Simulation summary

We ran r²SCAN shifted to the HSE06 gap on BaSrH2Se [Cmcm] and found that its E_onset (direct absorption, α = 1/μm) is 3.54 eV, its computed optical absorption onset relative to E_g is 0.10 eV, its E_onset (direct absorption, α = 10/μm) is 4.35 eV, its absorption coefficient at 589 nm from direct transitions is 0.00 per μm and its ideal PCE at 0.5 μm absorber thickness (direct transitions only) is 1.1 %.
We ran r²SCAN+rVV10 on C7H7ClCuNO [P21/c] and found that its m_e* (DOS) is 7.7 m_e, its effective conduction band density of states (300 K) is 5.4e+20 cm⁻³, its energy difference between the first and second conduction bands is 0.00 eV, its effective mass of a hole (m*_h) is 15 m_e, its hole density-of-states effective mass is 13 m_e and its 300 K effective density of valence-band states N_V is 1.2e+21 cm⁻³.
We ran r²SCAN+rVV10 on the potassium sodium lead chloride KNaPb2Cl6 [R3] and found that its CBM effective mass is 1.10 m_e.
We ran r²SCAN on intermetallic La2AuSn [Amm2] and found that its occupation n_5d per La atom is 2.0, its centroid of the occupied La 5d PDOS (E_F = 0) is -2.05 eV, its occupation n_4f per La atom is 0.1, its centroid of the occupied La 4f PDOS (E_F = 0) is -1.58 eV, its occupation n_5d per Au atom is 9.5 and its centroid of the occupied Au 5d PDOS (E_F = 0) is -4.86 eV.
When intermetallic SrLaCu [Pmma] is calculated with r²SCAN, the ⟨V_Bader⟩(Sr) is 41.2 Å³, the ⟨V_Bader⟩(La) is 39.4 Å³ and the ⟨V_Bader⟩(Cu) is 26.5 Å³.
When intermetallic V6W5Cr [Immm] is calculated with r²SCAN, the plasma energy is 5.30 eV, the r.m.s. Fermi speed is 4.49 ×10⁵ m/s, the product of electrical resistivity ρ and carrier mean free path λ is 8.75 ×10⁻¹⁶ Ω m², the smallest intraband plasma frequency is 4.10 eV, the max. plasma freq. is 6.31 eV and the product of resistivity and electron mean free path along the most favourable axis is 6.48 ×10⁻¹⁶ Ω m².
When the rubidium uranium plutonium oxide Rb4U3PuO12 [I4/mmm] is calculated with r²SCAN+U shifted to the HSE06 gap, the refractive index n (λ → ∞) is 2.05, the optical permittivity ε_opt is 4.22, the 589 nm refractive index is 2.12, the Δn(λ → ∞) is 0.003, the optical anisotropy Δn (589 nm) is 0.005 and the constringence is 21.
We ran HSE on LiEu2(CN2)Br3 [Fd-3m] and found that its computed E_g is 3.10 eV.
When MnH10C8O12 [P-1] is calculated with HSE, the computed minimum direct band gap is 3.95 eV.
When ZnNiAs2O7 [P21/c] is calculated with r²SCAN+U, the shear elastic modulus is 44.4 GPa, the Young's modulus E is 118 GPa, the Poisson's ratio is 0.33, the ρ_calc is 4.82 g/cm3, the bulk modulus (K) is 109 GPa and the universal anisotropy is 0.50.
We ran r²SCAN on intermetallic MnPd5Pt2 [Pbam] and found that its absolute local spin moment on Mn including SOC is 4.13 μ_B.
We ran r²SCAN on intermetallic SrY2In2 [P4/mbm] and found that its E_f is -0.45 eV/atom.
We ran r²SCAN on La2Mg3Zn2 [C2/m] and found that its Zn–Zn nearest-neighbor distance is 2.46 Å, its Mg–Zn nearest-neighbor distance is 2.71 Å and its La–Zn nearest-neighbor distance is 3.01 Å.
We ran r²SCAN on AgZn3Al4 [C2/m] and found that its computed E_g is 0.00 eV.
When Ba6PtSb2N [P21/c] is calculated with r²SCAN+rVV10, the DOS(E_F) is 0.29 per eV per atom.
In the lab, Bi2Te2S (R-3m) shows a band gap of 0.22 eV (polycrystal, from the Seebeck coefficient against temperature). We ran HSE on tetradymite (Bi2Te2S) [R-3m] and found that its computed E_g is 0.78 eV.
When the calcium nickel indium silicide Ca3NiIn3Si2 [P-62m] is calculated with r²SCAN, the absorptive part of the interband relative permittivity at 3 eV is 17 and the absorptive part of the interband relative permittivity at 5 eV is 5.4.
We ran r²SCAN with spin–orbit coupling on the cesium strontium protactinium sulfide CsSr2PaS5 [Immm] and found that its spin splitting of the valence band is 0.00 meV, its linear spin-splitting coefficient for holes is 0.00 eV Å, its spin-orbit-induced spin splitting in the conduction band is 0.00 meV and its linear spin-splitting coefficient of the conduction band is 0.00 eV Å.
When BaMgRu2Ge2 [P4mm] is calculated with r²SCAN, the Ba 5d partial density of states at the Fermi level per eV per Ba atom is 0.58, the Ru 4d partial density of states at the Fermi level per eV per Ru atom is 0.62, the Ge 4s partial density of states at the Fermi level per eV per Ge atom is 0.044 and the Ge 4p partial density of states at the Fermi level per eV per Ge atom is 0.32.
When Y4GaSnO [Cmcm] is calculated with r²SCAN, the avg. Bader charge (Y) is 1.55 e, the avg. Bader charge (Ga) is -2.34 e, the avg. Bader charge (Sn) is -2.33 e and the avg. Bader charge (O) is -1.54 e.
We ran r²SCAN on TiTa2B2 [P4/mbm] and found that its Re ε_r at 633 nm wavelength is 7.5 and its imaginary part of the dielectric constant at a wavelength of 633 nm is 22.
We ran r²SCAN+rVV10 on Cs2GeP2 [Ibam] and found that its modulus of the germanium nuclear quadrupole coupling e²Qq/h is 7.78 MHz, its highest ν_NQR(Ge) is 1.28 MHz, its phosphorus electric field gradient (V_zz) is -8.62 ×10²¹ V/m² and its P-site field-gradient asymmetry parameter is 0.89.
When C13H21NO4S [C2] is calculated with r²SCAN+rVV10, the occupation n_2p per N atom is 3.6, the mean energy of the filled nitrogen 2p states measured from the valence band edge is -4.35 eV, the occupation n_3p per S atom is 1.6 and the mean energy of the filled sulfur 3p states measured from the valence band edge is -6.74 eV.
When GdCuS2 [P21/c] is calculated with r²SCAN, the stiffness matrix element C46 is -4.6 GPa.
We ran r²SCAN on the vanadium antimonide V3Sb4 [C2/m] and found that its computed energy gap including spin-orbit interaction is 0.00 eV.
When the strontium calcium bromide Sr2CaBr6 [P42/mnm] is calculated with HSE, the computed minimum direct band gap is 5.69 eV and the computed energy gap including spin-orbit interaction is 5.67 eV.
We ran r²SCAN on intermetallic Ca2Cu2In [Cmmm] and found that its E_f is -0.27 eV/atom.
When the yttrium iridium silicide Y5Ir4Si14 [P21/c] is calculated with r²SCAN, the Y 4d partial density of states at the Fermi level per eV per Y atom is 0.48, the Ir 5d partial density of states at the Fermi level per eV per Ir atom is 0.47 and the Si 3p partial density of states at the Fermi level per eV per Si atom is 0.20.
When Cs3KTe2O8 [P-3m1] is calculated with r²SCAN, the electron mass m* in the basal (ab) plane is 0.67 m_e and the m_e* along c is 0.56 m_e.
We ran r²SCAN+rVV10 on La2SeS [P4/mmm] and found that its La–S nearest-neighbor distance is 2.99 Å and its La–Se nearest-neighbor distance is 2.99 Å.
We ran r²SCAN+rVV10 on La2SeCl2 [R-3m] and found that its bare conduction-electron plasma energy E_p is 3.30 eV, its lowest bare plasma energy over all polarisations is 0.24 eV, its energy of the lowest plasmon mode is 9.75 eV, its solar absorptivity of the opaque material is 56 %, its visible light transmittance of a 10 nm film is 61 % and its bandwidth of hyperbolic dispersion is 1.19 eV.
We ran r²SCAN on the indium zirconium sulfide InZr3S6 [P21/m] and found that its E_f is -1.54 eV/atom.